ordered Sb₂S₁.₅Se₁.₅, two-dimensional (2D) nanosheet; DFT-LDA (remark: doubtful: it includes the strain energy of another functional's geometry); formation energy from the elements -0.25 eV/atom
Ti₂PBr (space group P6̄m2), selenium at the bromine position, (0001) biaxial strain ε∥ = +2% (ordered-cell indexing), 25% Se; GGA-PBE; unit-cell parameter a 3.415 Å; c-axis length 6.838 Å; average nearest-neighbor distance at the 6-coordinate dopant site 2.691 Å; lattice volume change on a per-atom basis -2.030 %
InGaSeTe (space group R3m); GGA-PBEsol (remark: doubtful: it includes the strain energy of another functional's geometry); formation energy from the elements -0.34 eV/atom
cassiterite (tin(IV) oxide), (001) facet, film 6.4 angstroms in thickness; GGA-PBEsol; E_vac − E_CBM 6.11 eV [measured: SnO2 (P42/mnm): electron affinity 4.8 eV]
InBNSb (space group P3m1), (112̄0) facet, film 3.6 angstroms in thickness; r²SCAN; ionization potential (IP) 4.65 eV
Al4P2AsSb (space group R3m), (11-20) surface, 6.0 Å film; HSEsol (remark: doubtful: the step to a band edge, which was taken from another method's bands, may not hold here); ionization potential (IP) 5.57 eV
magnesium metavanadate (space group C2/m); HSE03; theoretical band gap Eg 3.71 eV
ordered Sn₀.₂Si₀.₈C (space group P3m1), bismuth at the tin position, substituted fraction x = 1/4; GGA-PBE; theoretical HOMO-LUMO gap 0.000 eV
HfPtSSe₃ (space group Pm), two-dimensional (2D) nanosheet, 2 monolayers; r²SCAN+rVV10; theoretical smallest direct gap 0.777 eV
ordered Hf₀.₅Zr₀.₅S₂ (space group P2/m), two-dimensional (2D) nanosheet, 2 monolayers; PBE+D3(BJ); harmonic mean of the directional hole effective masses 0.259 m_e
ordered In₀.₂₅Ga₀.₇₅N (space group Pc), carbon at the nitrogen position (site 4 of 4), x_C = 12.5%; GGA-PBE; unit-cell parameter a 6.378 Å; b 5.735 Å; c-axis length 6.330 Å; average nearest-neighbor distance at the 4-coordinate dopant site 2.044 Å; lattice volume change on a per-atom basis 1.286 %
NiAl₅ (space group P2/m); EAM (force field) (remark: without LO-TO splitting); highest-frequency Γ mode without LO–TO splitting 391 cm⁻¹
corundum-type diindium trioxide (space group R3̄c), (101̄1) facet, film 9.2 angstroms in thickness; HSE06@PBE; ionization potential (IP) 7.98 eV [measured: In2O3 (Ia-3): ionisation energy 8.15 eV]
Mg₂AsI (space group R3m), (112̄0) facet, film 4.4 angstroms in thickness; GGA-PBEsol; surface formation energy 0.32 J m⁻²
In2AgSn (space group P4/mmm); GGA-PBEsol (remark: doubtful); mean carrier speed at the Fermi energy 7.923 10⁵ m/s
T′-phase lanthanum copper oxide, (100) facet, film 8.0 angstroms in thickness; GGA-PBE; E_vac − EF 4.55 eV
ordered GaTe₀.₅Se₀.₅ (space group R3m), two-dimensional (2D) nanosheet, 1-layer; PBEsol+D3(BJ) (remark: doubtful); ionization potential (IP) 5.10 eV
HfZrTi2O8 (space group Cm), neutral O vacancy (site 2 of 8), 36-atom cell, from the pure elements; GGA-PBEsol; formation energy 5.73 eV
ordered WS₀.₇₅SeTe₀.₂₅ (space group P3m1), bismuth at the selenium position (site 3 of 4), substituted fraction x = 1/12; PBE0; cell spin magnetic moment 1 μ_B; max. atomic spin moment ms 0.202 μ_B
SnSiGeO6 (space group P2); DFT-LDA; average nearest-neighbor distance around Si (CN = 4) 1.611 Å; average nearest-neighbor distance around Ge (CN = 4) 1.722 Å
ZrTaNb₂N₄ (space group P3m1); PET-MAD-S 1.6 (machine-learned potential) (remark: without LO-TO splitting); highest-frequency Γ mode without LO–TO splitting 679 cm⁻¹
CuZn2As2O8 (space group P-1), (001) surface, 18.8 Å film; PBEsol+U (remark: doubtful: it includes the strain energy of another functional's geometry); surface formation energy 0.31 J m⁻²
zinc-blende ZnS (space group F4̄3m); PET-OMat-S (machine-learned potential); speed of sound (longitudinal, polycrystalline) 5.342 km s⁻¹; transverse wave speed cT in a polycrystalline solid 2.896 km s⁻¹; Debye temperature from elastic constants 353.2 K [measured: longitudinal speed of sound 5.4 km/s (from the elastic moduli and density), transverse speed of sound 2.776 km/s (295 K, Voigt-Reuss-Hill average of measured elastic constants), Debye temperature 315 K (cubic, 300 K)]
SiGeN₂O (space group P2₁); GGA-PBEsol; unit-cell parameter a 5.372 Å; b 4.987 Å; c-axis length 5.391 Å; conventional-cell β 116.7 degrees